Calculated properties

MoSiGe (P3_212, trigonal), +1.5% (0001) biaxial strain by rev-vdW-DF2 (remark: doubtful: the gap is so narrow that the bands may be crossed or inverted) → theoretical band gap 0.0 eV
Sc2VPd3 (P2/m, monoclinic) by optB86b-vdW → magnetic moment 0.5 μ_B/atom
InS (indium monosulfide) (Pnnm, orthorhombic), ε_biax = -4.5% in the (010) plane, all other strains zero by DFT (PBEsol) → wavenumber of the lowest-lying optical phonon at the Brillouin zone centre (negative if imaginary) 37.52 cm^-1, ⟨ε∞⟩ 12.31, orientationally averaged refractive index in the long-wavelength limit 3.508
FeGeF6 (R-3, rhombohedral) by PET-OMat-S (machine-learned potential) → GH 23.37 GPa, Hill Young's modulus EH 52.43 GPa, C11 48.12 GPa, C12 -8.26 GPa, C13 22.09 GPa, C33 69.35 GPa
Fe2Si (P-3m1), +1% biaxial strain in the (0001) plane, other dimensions held by SevenNet-l3i5 (machine-learned potential) → wavenumber of the lowest-lying optical phonon at the Brillouin zone centre (negative if imaginary) 143.4 cm^-1
Si2CSn (Fmm2) by SG4 → volume 18 Å³/atom
Bi2PS (R-3m, rhombohedral) by MS-B86bl → volume 25 Å³/atom
ZrSn2S3Se3 (P3m1), +0.75% uniaxial strain along [11-20] by HSE06+D3(BJ) → wavenumber of the lowest-lying optical phonon at the Brillouin zone centre (negative if imaginary) 26.05 cm^-1
In4GaAlP6 (P3m1, trigonal) by DFT (PBEsol) → theoretical minimum vertical band gap 0.665 eV
Nb2PdSi2 (Immm), -0.75% uniaxial strain along [100] by HSE06 hybrid DFT (remark: without LO-TO splitting) → top zone-centre optical mode 499 cm^-1
ordered Ba0.5Ca0.5ZrO3 (Imm2, orthorhombic) by rSCAN → theoretical minimum vertical band gap 4.271 eV
BeSnPAs (Cc, monoclinic) by r2SCAN meta-GGA → hole effective mass (harmonic mean over directions) 0.214 m₀
Li2Ga2S3Se (C2), +4.5% shear strain between [001] and [010] by DFT (PBEsol) → wavenumber of the lowest-lying optical phonon at the Brillouin zone centre (negative if imaginary) 90.00 cm^-1, ⟨ε∞⟩ 5.307, orientationally averaged refractive index in the long-wavelength limit 2.304
Ag3PO4 (P-3m1), -0.5% uniaxial strain along [11-20] by DFT (PBEsol) → strain energy 0.072 meV/atom, uniaxial stress (tension positive) -0.352 GPa
Ga2Se3 (Cm) by HSE06 hybrid DFT → average distance from Se to its 2 nearest neighbors 2.415 Å
delafossite AgAlO2 (R-3m), -2.25% uniaxial strain along [1-100] by r2SCAN meta-GGA → strain energy 5.462 meV/atom, uniaxial stress (tension positive) -6.913 GPa
HfZr3Pd2 (P4mm), at 8 GPa by WC → theoretical band gap 0.0 eV
MgCd2P2 (P-3m1, trigonal) by MACE-MPA-0 (machine-learned potential) → volume 21 Å³/atom
HfTi2SiC4 (P3m1) by r2SCAN meta-GGA (remark: doubtful: two programs disagree under PBEsol) → hole effective mass (harmonic mean over directions) 1.180 m₀
ZrAuIn2 (P4/mmm, tetragonal) by optB88-vdW → wavenumber of the lowest-lying optical phonon at the Brillouin zone centre (negative if imaginary) 53.72 cm^-1
8H-SiC (P63mc) by DFT (PBEsol) (remark: without LO-TO splitting) → top zone-centre optical mode 941 cm^-1; vs experimental value: SiC (3C (zinc blende), F-43m): highest zone-centre phonon 797.5 cm⁻¹ (292 K, FTIR reflectance)
InAl2N3 (P-3m1, trigonal), under 12 GPa pressure by RS-DDH → theoretical minimum vertical band gap 4.709 eV
Ba2MnZn2Sb2O2 (I4/mmm, tetragonal) by r2SCAN meta-GGA → wavenumber of the lowest-lying optical phonon at the Brillouin zone centre (negative if imaginary) 47.21 cm^-1
HfPt2Ag (P4/mmm, tetragonal) by DFT (PBEsol) → C13 134.2 GPa, C33 352.3 GPa, C44 81.20 GPa, orientationally averaged unscreened plasma frequency 4.968 eV, intraband plasma frequency ωp (E ∥ ab) 5.573 eV, c-axis Drude plasma frequency 3.456 eV